First-principles data

compound & symmetry & case & method & remark & result & observed \\
\hline
AsLa$_{3}$S$_{6}$Sc$_{2}$ & Cmc2$_{1}$ & - & hybrid DFT (HSE06) & - & computed energy band gap 1.33 eV & - \\
B$_{3}$Cu$_{2}$I$_{2}$N$_{3}$ & P321 & - & DFT (r2SCAN) & - & E$_{f}$ -0.89 eV per atom & - \\
LaAl3 & Cmcm & (150) surface & DFT (r2SCAN) & - & vacuum work function 3.92 eV & - \\
AlNb$_{5}$Sb$_{2}$ & I4/mcm & - & DFT (r2SCAN) & - & shear elastic modulus 94 GPa; elastic modulus (E) 238 GPa & - \\
CaCo$_{2}$Ru$_{2}$Si$_{4}$SrY$_{2}$ & P4mm & - & DFT (r2SCAN) & the magnetic order is undecided & magnetic moment 0.14 μ_B/atom & - \\
Ga$_{5}$Mn$_{2}$(100) & P4/mbm & - & DFT (r2SCAN) & - & surface energy γ 1.03 J m-2 & - \\
Ir$_{3}$P$_{3}$Pt$_{5}$ & Pmmm & - & DFT (r2SCAN) & - & density ρ 16.71 g/cm³; signed distance to the hull of all other phases (positive above) 33 meV/atom; cohesive energy of the solid 5.83 eV per atom; total density of states (TDOS) at E$_{F}$ 0.35 per eV per atom & - \\
AcSn$_{3}$ & P6$_{3}$/mmc & hydrogen at an interstitial site (H$_{i}$) & DFT (r2SCAN) & - & binding energy (BE) of one additional H atom -0.53 eV; volume change on inserting one H atom 3.8 Å^3; change in total magnetic moment of the cell on adding one H atom 0.00 μB & - \\
LiHg10MoSe4S8 & P1 & - & r2SCAN+rVV10 & - & magnetic moment 0.00 μ_B/atom & - \\
rhombohedral barium bismuth oxide & - & - & DFT (r2SCAN) & - & magnetic moment 0.00 μ_B/atom & - \\
GeO$_{6}$SiSn & P4$_{2}$nm & - & a calculation of effective masses (r2SCAN on HSE06's structure, without spin-orbit coupling) & - & energy separation between the highest and second-highest valence bands at the VBM k-point 0.79 eV & - \\
Fe2P-type dimanganese phosphide & - & - & DFT (r2SCAN) & - & mean atomic volume 12.4 Å3/atom & volume = 12.26 Å³/atom (diffraction) \\
Be4BPS4 & Pmn21 & Li on Be's site & the study of a defect (r2SCAN, against HSE06's band edges, with one trapped carrier's self-interaction removed) & - & formation energy of the defect with the Fermi level at mid-gap, under growth conditions that favour it 0.56 eV & - \\
VSb2I2 & R-3m & - & r2SCAN+rVV10 & - & magnetic moment 0.00 μ_B/atom & - \\
Cr$_{4}$Gd$_{4}$O$_{20}$Si & I4$_{1}$/a & - & DFT (r2SCAN) & - & density ρ 5.42 g/cm³; signed distance to the hull of all other phases (positive above) 20 meV/atom; cohesive energy of the solid 5.83 eV per atom & - \\
tricalcium divanadate & C2/m & - & r2SCAN+U & - & computed E$_{g}$^dir 4.05 eV & Ca3V2O8 (R3c): optical gap = 3.5 eV (fundamental absorption boundary, optical absorption) \\